At the r2SCAN meta-GGA level, potassium tantalate (KTaO3) (R-3) shows a volume of 15.2 Å³/atom. As measured, KTaO3 (Pm-3m) has a volume of 12.69 Å³/atom (298 K, diffraction).
At the SevenNet-l3i5 (machine-learned potential) level, CaRhNiGe2 (I-4m2) (fixed CaRhNiSi2 cell) (remark: without LO-TO splitting) shows a highest phonon wavenumber at q = 0 (without LO–TO splitting) of 276 cm⁻¹.
According to HSE06 hybrid DFT, zinc sulfide (ZnS) (R3m) has a calculated minimum direct band gap of 3.324 eV. In the lab, ZnS (β, F-43m) shows a band gap of 3.66 eV.
At the PBEsol+DMFT level, Co5NiPt3 (P31m) shows a maximum PM-phase persistent d-shell moment of 1.214 Bohr magnetons, a max. d-shell μ_inst of 1.768 Bohr magnetons and a mass enhancement m*/m of 2.828.